* hexagonal gadolinium oxide (P-3m1, No. 164): r²SCAN bulk modulus K 145 GPa [measured: Gd2O3 (C-type cubic, Ia-3): bulk modulus 188 GPa (B0' fixed at 4)]
* ordered Sn0.5Ge0.5S (R3m, No. 160): rev-vdW-DF2 bulk modulus K 42 GPa
* Cr3PO7 (R3m, No. 160): MACE-MPA-0 (machine-learned potential) bulk modulus K 141 GPa
* silver selenide (Ag2Se) (Fm-3m, No. 225): r²SCAN bulk modulus K 65 GPa
* KCsFCl (P4/mmm, No. 123): PET-MAD-S 1.6 (machine-learned potential) bulk modulus K 19 GPa
* WC-type niobium nitride: PBE bulk modulus K 314 GPa [measured: NbN (hexagonal epsilon-NbN, P63/mmc): bulk modulus 373.3 GPa (ceramic, 300 K, ultrasonic interferometry)]
* 1T-hafnium diselenide (P-3m1, No. 164): SevenNet-l3i5+D3(BJ) (machine-learned potential) bulk modulus K 39 GPa
* cubic cadmium selenide (F-43m, No. 216): MACE-MPA-0+D3(BJ) (machine-learned potential) bulk modulus K 44 GPa [measured: CdSe (P63mc): bulk modulus 53.2 GPa (ultrasonics)]
* NiPtCo2 (P4/mmm, No. 123): EAM (force field) bulk modulus K 198 GPa
* ordered In0.5Ga0.5Sb (P3m1, No. 156): MACE-MPA-0+D3(BJ) (machine-learned potential) bulk modulus K 48 GPa
* CoNiCuAl (P4mm): EAM (force field) (remark: doubtful: it relaxed to a cell whose proportions differ from the given one's by over 8%) bulk modulus K 101 GPa
* NbTaRb2O6 (Fm-3m, No. 225): PBE bulk modulus K 177 GPa
* Mo3Ti (R-3m, No. 166): PET-OMAD-S (machine-learned potential) bulk modulus K 217 GPa
* SnCdBr4 (C2/m, No. 12): LDA bulk modulus K 22 GPa
* Zn4SbB3O10 (Cm): MACE-MPA-0 (machine-learned potential) bulk modulus K 62 GPa
* PbGe3Se3Te (P4/mmm): MACE-MPA-0 (machine-learned potential) bulk modulus K 51 GPa